1. BaY2O4 (Pnma): r2SCAN meta-GGA density 5.77 g/cm³, energy above competing phases -29 meV/atom, cohesive energy 6.68 eV/atom
2. TaSbO4 (Pbcn): r2SCAN+rVV10 volume 14.0 Å³ per atom; vs expt.: TaSbO4 (Pnna): volume 13.37 Å³/atom (diffraction)
3. Cd2SnSiAs4 (I-4): G₀W₀@r2SCAN (with r2SCAN's spin-orbit coupling added) computed least direct gap by G0W0 with spin-orbit coupling 0.83 eV, computed excess of the least direct gap over the band gap by G0W0 with spin-orbit coupling 0.00 eV
4. Zr3Te2S4 (P-3m1), neutral v_Zr: r2SCAN meta-GGA change of the net moment by a vacancy 0.00 μB
5. ZnIn4P4S (R3m), Cu_i: the study of a defect (r2SCAN, against HSE06's band edges) defect's formation energy in mid-gap, under the growth that favours it 0.81 eV, interstitial's formation energy in mid-gap, from its element 0.81 eV
6. InSbS3 (Pnma): HSE06 hybrid DFT computed least direct gap 2.27 eV, computed band gap with spin-orbit coupling 2.10 eV
7. Tl2S (P-3m1): r2SCAN+rVV10 exfoliation energy 18.5 meV/Å²
8. chalcopyrite CuGaTe2: DFT (PBEsol) density 6.03 g/cm³, energy above competing phases -29 meV/atom; vs expt.: density 5.99 g/cm³ (chalcopyrite)
9. TiGe15Te8Se8 (P1): r2SCAN meta-GGA volume 25.7 Å³ per atom
10. As2SeS2 (R-3m), (10-14) facet: r2SCAN+rVV10 (remark: perhaps lowered by a distortion) surface energy 0.23 J/m²
11. CoIr3 (I4/mmm), (213) surface: r2SCAN meta-GGA surface energy 2.73 J/m²
12. CaMn(CO3)2 (R-3): HSE06 hybrid DFT computed band gap 5.52 eV
13. AgBrF5 (P-1): r2SCAN+D4 density 4.23 g/cm³, energy above competing phases 22 meV/atom
14. ScSbTe3 (R3m): r2SCAN with spin-orbit coupling spin splitting at the conduction edge in r2SCAN 292 meV, linear coefficient of the conduction edge's spin splitting in r2SCAN 3.49 eV Å, share of Rashba's pattern in the conduction edge's spins in r2SCAN 100 %, share of the conduction edge's spins on one axis in r2SCAN 50 %, overall share of the conduction edge's spins on one axis in r2SCAN 50 %, valley splitting of the valence edge in r2SCAN 0.000 meV
15. chalcopyrite AgAlTe2, (110) facet: the study of adsorption in HSE06 (starting from r2SCAN+rVV10's structures) adsorption energy of CO by HSE06 -0.40 eV
16. Mo24IrSi7 (Im-3): r2SCAN meta-GGA volume 14.7 Å³ per atom
17. Mg4VO5 (C2/m): HSE06 hybrid DFT volume 9.4 Å³ per atom
18. CaHg8Zn7O16 (C2/m): r2SCANh volume 13.8 Å³ per atom
19. MnGe2Te4 (R-3m): r2SCAN+rVV10 exfoliation energy 20.9 meV/Å²
20. Sc2MgO (R-3m), (10-14) facet: the study of a molecule's splitting in DFT (r2SCAN, on a path from the gas that only a learned potential relaxed) (remark: on (10−14)) barrier to splitting gaseous H2 in r2SCAN 0 eV
21. Ba3V2S8 (R-3m), (10-11) facet: r2SCAN+rVV10 surface energy 0.47 J/m²
22. NiNb3S6 (P6322): r2SCAN meta-GGA density 5.04 g/cm³, energy above competing phases -9 meV/atom, cohesive energy 5.36 eV/atom, states at Fermi level 0.30 per eV per atom; vs expt.: density 5.15 g/cm³ (X-ray)
23. AgZn2InS4 (I-42m): DD-r2SCANH with spin-orbit coupling computed band gap 2.61 eV; vs expt.: Ag0.5In0.5ZnS2 (alloy): optical gap 1.95 eV (solid solution of ZnS and AgInS2)
24. Li4Cr3Ti3V2O16 (Cm): r2SCAN meta-GGA formation energy -2.74 eV per atom
25. Bi2SbSe3 (P-3m1): r2SCAN+D4 bulk modulus 32 GPa
26. CaMg2Bi2 (P-3m1): r2SCAN+rVV10 formation energy -0.70 eV per atom
27. B33 ZrPt, (111) facet: r2SCAN+rVV10 work function 4.04 eV
28. ordered GaSb0.25P0.75 (I-42m): r2SCAN+rVV10 density 4.67 g/cm³, energy above competing phases 43 meV/atom, cohesive energy 3.59 eV/atom
29. BaNb2V2O11 (R-3m): G0W0 with spin-orbit coupling computed band gap 3.87 eV
30. BaY4Si5O17 (P21/m): r2SCAN meta-GGA volume 13.4 Å³ per atom
31. Tl2WO4 (P-3m1): HSE06 hybrid DFT formation energy -1.60 eV per atom; vs expt.: Tl2WO4 (phase not stated): formation enthalpy -1159 kJ/mol (298 K)
32. In4Se3S2 (C2/m): r2SCAN+rVV10 computed band gap 1.28 eV